First-principles data

ReNi8 (space group I4/mmm, no. 139) / HISS / volume 10.7 Å³ per atom
Hf2GaC (space group R3m, no. 160) / r2SCAN (remark: without LO-TO splitting) / highest zone-center phonon 602 cm⁻¹
SrPb4SeS4 (space group Imm2, no. 44) / GAM (remark: doubtful) / hole mass (harmonic mean over directions) 0.311 m_e
IrNiSn4 (space group R-3m, no. 166) / BEEF-vdW / density of states within about 0.2 eV of the Fermi level 0.439 states/eV per atom
BaReN3 (space group Cmcm, no. 63) / r2SCAN / density 7.464 g/cm³ / mean distance to the nearest neighbour 1.830 Å / lattice constant a 4.232 Å / lattice constant b 13.28 Å / lattice constant c 5.787 Å / mean distance from the Re site to its 4 nearest neighbours 1.896 Å
AgCuAl4 (space group R-3m) / PBEsol / volume 17.0 Å³ per atom
ScSb3S6 (space group R-3) / r2SCAN+SOC (remark: doubtful: it includes the strain energy of another functional's geometry) / formation energy -0.73 eV per atom
PdPt3S4 (space group Fmmm, no. 69) / r2SCAN / volume 18.7 Å³ per atom
Cd3GeI8 (space group R-3m, no. 166) / LDA / hole mass (harmonic mean over directions) 1.042 m_e / shear modulus (Hill average) 9.54 GPa / Young's modulus (Hill average) 24.53 GPa / elastic constant C11 45.14 GPa / elastic constant C12 16.32 GPa / elastic constant C13 9.45 GPa
NaSrScF6 (space group P312) / PBEsol / formation energy -3.69 eV per atom
ordered GaAs0.8Sb0.2 (space group I-4m2, no. 119) / PBEsol / formation energy -0.26 eV per atom
SrIr2B2 (space group Fddd, no. 70) / PBEsol / formation energy -0.61 eV per atom
Nb2CdCl6 (space group C2/m, no. 12) / LDA / volume 19.7 Å³ per atom
lanthanum copper oxysulfide (space group Cmme, no. 67) / MS0 / volume 18.3 Å³ per atom; vs experimental value: LaCuOS (P4/nmm): volume = 17.00 Å³/atom (diffraction)
LaPtZn (space group P-6m2, no. 187) / PET-OMat-S (machine-learned potential) / lowest optical phonon at the zone centre (negative if imaginary) 69.10 cm⁻¹
SrLuPt2Ga2 (space group P-3m1, no. 164) / PBEsol / resistivity times mean free path, ρλ (in the basal plane) 10.26 10⁻¹⁶ Ω m² / resistivity times mean free path, ρλ (along c) 29.02 10⁻¹⁶ Ω m² / Poisson's ratio (Hill average) 0.334 / longitudinal speed of sound in a polycrystal 3.466 km/s / transverse speed of sound in a polycrystal 1.731 km/s / elastic Debye temperature 209.9 K
Pt2Cl5F3 (space group Cm, no. 8) / MACE-MPA-0 (machine-learned potential) / bulk modulus 25 GPa
La2Ni3Ge (space group P-6m2, no. 187), (0001) plane strained biaxially by +0.5% / r2SCAN (remark: without LO-TO splitting) / highest zone-center phonon 233 cm⁻¹
Ba2SeH2 (space group P-3m1) / LDA / electron effective mass 0.60 electron masses
ordered GaAs0.2Sb0.8 (space group I-4m2, no. 119) / PBEsol / formation energy -0.14 eV per atom
InSn (space group C2/m) / TM / volume 25.4 Å³ per atom
CrB-type vanadium monoboride, uniaxial strain ∥ [010]: -0.8% / HISS / lowest optical phonon at the zone centre (negative if imaginary) 250.9 cm⁻¹
Ge3Si2C (space group I-4m2, no. 119) / BEEF-vdW / volume 18.7 Å³ per atom
Ti2Mn3Fe (space group R-3m, no. 166) / PBEsol / magnetic moment 0.44 μB per atom